Calculated properties

At the MACE-MPA-0 (machine-learned potential) level, Au2Pd6V (#12) shows a minimum optical phonon frequency ω_min at the Γ point (imaginary modes negative) of 62.16 1/cm.

At the B1WC level, PbSSeSr (#160) (in the unit cell of SrCaSSe) shows a calculated energy gap of 2.2 eV.

At the HSE06 level, MgO12V5 (#5) (uniaxial strain ∥ [100]: +2%) shows a calculated energy gap of 1.3 eV.

At the rev-vdW-DF2 level, cotunnite (PbCl2) (Pnma) (+2.25% shear strain between [010] and [100]) shows an effective mass of electrons of 0.96 m₀.

According to PET-OMat-S (machine-learned potential), Cr5Al (C2/m) has a minimum optical phonon frequency ω_min at the Γ point (imaginary modes negative) of 184.3 1/cm.

At the SevenNet-0 (machine-learned potential) level, Mg2TaSe3 (P-3m1) shows a minimum optical phonon frequency ω_min at the Γ point (imaginary modes negative) of 70.38 1/cm.

According to rVV10, Cl2Ge3H10N2O4 (#2) has a modulus of rigidity (Hill average) of 4.53 GPa, an isotropic Young's modulus in the Voigt–Reuss–Hill (VRH) scheme of 12.42 GPa and a Voigt-Reuss-Hill Poisson ratio ν_VRH of 0.371.

According to PBEsol, Nb2V2PdIn (Cmm2) (-2.4% uniaxial strain along [010], other dimensions held) has a calculated energy gap of 0.0 eV.

According to PBEsol, CrNi6Pt (#123) has a density of states within about 0.4 eV of the Fermi energy of 1.546 states/eV per atom and a maximum spin magnetic moment on a single atom of 1.280 μ_B.

According to LDA, BiGa2AlN4 (Aem2) (remark: doubtful: it includes the strain energy of another functional's geometry) has a ΔE relative to the I-4 configuration of 2.795 meV/atom.

According to HSE06, AgBaO4P (#113) has a density ρ of 4.249 g/cm^3, an average nearest-neighbour interatomic distance of 1.812 Å, a unit-cell edge length a of 6.004 Å and a c-axis lattice parameter of 7.376 Å.

At the r2SCAN+D4 level, Cd2SSe (Pmmn) (remark: doubtful: it includes the strain energy of another functional's geometry) shows a ΔE relative to the I41/amd configuration of -1.585 meV/atom.

At the PBEsol level, CTa2Ti (#65) (remark: without LO-TO splitting) shows a maximum zone-center phonon frequency (no LO-TO splitting) of 802 1/cm.

According to HSE06, CoNbZn2 (#123) has a calculated energy gap of 0.0 eV.

At the r2SCAN+rVV10 level, CuSiS2Se (C2/m) shows a formation enthalpy of -0.5 eV per atom.

At the DD-r2SCANH level, C18H10Cl2O2S2 (#2) (under 1.5 GPa) shows a calculated direct band gap of 2.680 eV. Experimentally, C18H10Cl2O2S2 (P-1) at ambient pressure has an optical gap of 2.08 eV (295 K, optical spectroscopy).

At the CHGNet 0.3.0 (machine-learned potential) level, alpha-BW (#141) (uniaxial strain ∥ [100]: +1.5%) shows an atomic volume of 11 Å³/atom. In the lab, unstrained BW (I41/amd) shows a volume of 10.27 Å³/atom (diffraction).

According to r2SCAN, AcBi2KLi2 (#164) has a directionally averaged hole effective mass (harmonic mean) of 0.234 m₀.

At the r2SCAN+rVV10 level, AsHf2KO6 (#38) (remark: doubtful) shows a directionally averaged hole effective mass (harmonic mean) of 1.877 m₀.

At the WC level, MoRb4S4 (#215) ([110]–[001] shear strain: +2.4%) shows a maximum spin magnetic moment on a single atom of 1.415 μ_B.

According to HSE06, Ba2GaO8Sc3 (#143) has a density ρ of 3.911 g/cm^3, an average nearest-neighbour interatomic distance of 2.011 Å, a unit-cell edge length a of 5.624 Å, a c-axis lattice parameter of 9.412 Å and a Sc-site bond length averaged over the 4 nearest neighbours of 1.956 Å.

According to MACE-MPA-0 (machine-learned potential), Ta4CrC4 (I4/m) has a formation enthalpy of -0.6 eV per atom.

According to WC, AsHg3I3 (#6) (remark: doubtful: the gap is so narrow that the bands may be inverted) has an effective mass of electrons of 0.05 m₀.

According to SevenNet-0 (machine-learned potential), Cd3MgO4 (#65) (Imma ordering) has a ΔE relative to the Cmmm configuration of 0.000 meV/atom.

At the PET-MAD-S 1.6 (machine-learned potential) level, AlB2N2P (#156) (remark: without LO-TO splitting) shows a maximum zone-center phonon frequency (no LO-TO splitting) of 996 1/cm.

At the PBEsol level, CoRh4 (#87) shows a total magnetic moment per atom of 0.4 μB per atom.

According to r2SCAN+D3(BJ), C24H18N6 (#2) has a lattice parameter b of 8.536 Å, a c-axis lattice parameter of 9.440 Å, a density ρ of 1.394 g/cm^3, an average nearest-neighbour interatomic distance of 1.155 Å, a min. C–1NN distance of 1.082 Å and a longest C–neighbour distance in the first coordination sphere of 1.490 Å. In experiments on it, a = 6.899, b = 8.655, c = 9.67 Å (single crystal, 298 K, single-crystal X-ray diffraction, on the paper's own axes).

According to PET-OMAD-S (machine-learned potential), HgS6Zn5 (#1) has a formation enthalpy of -0.6 eV per atom.

At the PET-OMat-S (machine-learned potential) level, Au4LaZn3 (#123) (remark: without LO-TO splitting) shows a maximum zone-center phonon frequency (no LO-TO splitting) of 210 1/cm.

At the MACE-MPA-0 (machine-learned potential) level, Co5Fe (#65) shows a bulk modulus B of 166 GPa.

At the PBE0@PBE level, GeSi7 (#115) shows a calculated energy gap of 1.7 eV.

At the Stillinger-Weber (force field) level, Cd5Hg3Se6Te2 (#160) shows an elastic tensor component C44 of 20.73 GPa, a Voigt-Reuss-Hill Poisson ratio ν_VRH of 0.301, an aggregate compressional wave velocity VP of 3.432 km s⁻¹, a speed of sound (shear waves, polycrystal) of 1.831 km s⁻¹ and a Debye temperature from elastic constants of 197.5 K.